Q: What does G0W0 with spin-orbit coupling give for Ba1 S2 Zn1 in #62?
A: The computed band gap is 3.43 eV.

Q: What does r²SCAN give for a (131)-oriented surface of S2 Sc2 Se1 in #12?
A: The surface energy is 0.52 J/m2.

Q: What does r2SCAN+rVV10 give for Ag2 C2 O6 Zn1 in #148?
A: The net magnetic moment is 0.00 μB/atom.

Q: What does r2SCAN+rVV10 give for a (107)-oriented surface of Mo3 Ta2 in #139?
A: The surface energy is 3.52 J/m2.

Q: What does r²SCAN give for Pd1 Ru1 Zr4 in #97?
A: The net magnetic moment is 0.00 μB/atom.

Q: What does GGA-PBEsol give for rocksalt thorium monophosphide?
A: The bulk modulus is 122 GPa.
Experiment gives ThP (Fm-3m) a bulk modulus of 137 GPa (high-pressure X-ray diffraction).

Q: What does r²SCAN give for a neutral Co vacancy in Fe7Co in Im-3m (Co-rich)?
A: The formation energy is 2.79 eV.

Task: estimate the r2SCAN+rVV10 result for Mg2 Se4 Sn1 in #82.
Answer: shear modulus 16 GPa and Young's modulus 41 GPa